Computed values

When Pt3Hf2S7Se3 in Cm, no. 8 is calculated with optB88-vdW (remark: doubtful: it includes the strain energy of another functional's geometry), the formation energy per atom is -0.94 eV/atom. When a (100)-oriented surface of VAgF6 in C2/m, no. 12 (11.8 Å film) is calculated with HSE06 (remark: doubtful: it includes the strain energy of another functional's geometry), the surface energy σ is 0.04 J/m^2. We ran PET-OMat-S (machine-learned potential) on a neutral Cd vacancy defect (Vac_Cd) in SnCdRb2 in Cmcm, no. 63 (32-atom cell, from the pure elements) and found that its energy of formation is 1.14 eV. When a substitutional Ga impurity at the Sn site (Ga_Sn) (next to 6 Se) in Sn2TaSSe5 in P3m1, no. 156 (1 in 8) is calculated with r2SCAN+D3(BJ), the substitution energy is 0.14 eV. We ran HISS on a (110)-oriented surface of NiIr4Y5 in P4/mmm, no. 123 (9.4 Å film) and found that its E_vac − EF is 3.57 eV. When VMnCsCl6 in P312, no. 149 is calculated with WC, the density of states within about 0.2 eV of the Fermi energy is 0.800 states/eV per atom, the spin polarisation in the vicinity of the Fermi level is 100 % and the largest atomic spin magnetic moment is 4.551 μ_B. We ran BEEF-vdW on a (100)-oriented surface of AlCuNb in I4mm, no. 107 (7.2 Å film) and found that its density of states within about 0.2 eV of the Fermi energy is 0.699 states/eV per atom. When ordered Hf0.5Zr0.25Ti0.25N in R-3m, no. 166 is calculated with PET-MAD-S 1.6 (machine-learned potential), the shear modulus (VRH average) is 136.3 GPa, the Young's modulus (Voigt–Reuss–Hill average) is 339.7 GPa, the elastic stiffness constant C11 is 391.2 GPa, the elastic stiffness constant C12 is 115.9 GPa, the elastic stiffness constant C13 is 159.0 GPa and the elastic stiffness constant C33 is 358.9 GPa. When Mg3ZnGe2Si2O12 in P1 is calculated with r2SCAN (remark: doubtful), the orientationally averaged effective hole mass (harmonic average) is 2.470 m_e. We ran r2SCAN+D3(BJ) on SrS2O6 in R3, no. 146 and found that its formation energy per atom is -1.90 eV/atom. We ran r2SCAN on GaCrVTa5 in Pmm2, no. 25 (remark: doubtful) and found that its formation energy per atom is -0.05 eV/atom. When Nb7B6S in C2, no. 5 (middle pair) is calculated with mBEEF (remark: doubtful: it includes the strain energy of another functional's geometry), the pair interaction energy E_int (negative values indicate attraction) is 0.412 eV. We ran PBEsol+DMFT on a substitutional Ga impurity at the Fe site (Ga_Fe) (next to 8 Fe) in Fe11Si5 in Pm-3m, no. 221 (1 in 22) and found that its largest lasting magnetic moment of any d shell in the paramagnetic regime is 2.352 μ_B and its largest equal-time local magnetic moment of any d shell is 2.613 μ_B. We ran PBEsol+DMFT on CoFeSb4 in P2/m, no. 10 and found that its calculated band gap Eg is 0.00 eV. We ran r2SCAN on a substitutional Cd impurity at the Bi site (Cd_Bi) in BiAu7Ba2 in P-4m2, no. 115 (1 in 4) and found that its substitution energy is -0.22 eV. When neutral Ti on the Te site (Ti_Te) in Ti3Te in Pm-3n, no. 223 (32-atom cell) is calculated with r2SCAN, the mean outward displacement of first-shell atoms from the defect site is -0.055 angstrom and the largest displacement of a host atom is 0.058 angstrom. When P substituting for N (site 2 of 3) in Hf3Zr4N7 in R3 (1 in 14) is calculated with HSE06, the density of states within about 0.4 eV of the Fermi energy is 0.292 states/eV per atom. We ran HSE06 on a (10-10)-oriented surface of Cd2ZnBe3Se3Te3 in P31m, no. 157 (6.1 Å film) and found that its EA is 3.22 eV. When a neutral Ir vacancy (next to 11 Ir and 1 Pt) in Ir8Pt in I4/mmm (27-atom cell) is calculated with r2SCAN+D3(BJ), the density of states within about 0.4 eV of the Fermi energy is 0.953 states/eV per atom. We ran HSE06 on K2TaNbO6 in Fm-3m and found that its average volume per atom is 12.6 Å³/atom. When a substitutional I impurity at the Cl site (I_Cl) in AuCl in I41/amd, no. 141 (25% I) is calculated with r2SCAN, the calculated largest Eg near the Fermi energy is 2.268 eV and the calculated E_gap (HOMO-LUMO) is 2.268 eV. We ran MS0 on a substitutional W impurity at the Zr site (W_Zr) in Ruddlesden-Popper ZrBa2O4 in I4/mmm, no. 139 (1 in 5) (remark: doubtful: differences from other cells or methods may come from unequal k-meshes, smearings or other settings) and found that its largest atomic spin magnetic moment is 1.283 μ_B. We ran r2SCAN+rVV10 on a (100)-oriented surface of GaNi7P2 in I4/mmm, no. 139 (5.4 Å film) and found that its surface energy σ is 2.15 J/m^2. We ran PBEsol on a (010)-oriented surface of GaCd2AgSe4 in Cm, no. 8 (6.3 Å film) and found that its calculated Eg (direct) is 1.184 eV. As measured, bulk GaCd2AgSe4 (Pmn21) has a band gap of 1.7 eV (293 K, optical absorption edge). When a substitutional Sc impurity at the Zr site (Sc_Zr) (13-fold site) in Sn2CoZr6 in P-62m, no. 189 (1 in 18) is calculated with HSE06, the density of states within about 0.4 eV of the Fermi energy is 0.746 states/eV per atom. We ran HSE03 on neutral Al on the Ga site (Al_Ga) (site 1 of 4) in ordered Ga0.625Al0.375Sb in Cmm2, no. 35 (32-atom cell) and found that its calculated largest Eg near the Fermi energy is 1.064 eV and its calculated E_gap (HOMO-LUMO) is 1.064 eV. When a (111)-oriented surface of Ni6Y2B in Fm-3m, no. 225 (4.5 Å film) is calculated with r2SCAN, the mean NN distance is 2.153 angstrom, the height difference between the highest and lowest nuclei in the film is 2.970 angstrom and the shortest interatomic distance d_min is 1.980 angstrom. When a (100)-oriented surface of HfAsP in P4/nmm, no. 129 (14.3 Å film) is calculated with HSE06, the E_vac − EF is 4.37 eV. We ran PET-OMat-S (machine-learned potential) on ordered Sn0.25Ge0.25Si3.5C in Pm, no. 6 and found that its formation energy per atom is 0.31 eV/atom. We ran r2SCAN+D3(BJ)-ATM+SOC on neutral Au on the Sn site (Au_Sn) (next to 2 Sn) in Sn3AuSr3 in P-1, no. 2 (28-atom cell) and found that its density of states within about 0.4 eV of the Fermi energy is 0.384 states/eV per atom. We ran rVV10 on a substitutional Ca impurity at the Pt site (Ca_Pt) in PtTe in R-3m, no. 166 (12.5% Ca) and found that its density of states within about 0.4 eV of the Fermi energy is 0.571 states/eV per atom. We ran LDA on a (100)-oriented surface of Mo5Nb2Ta in I4/mmm, no. 139 (9.0 Å film) (remark: doubtful: it includes the strain energy of another functional's geometry) and found that its surface energy σ is 3.17 J/m^2.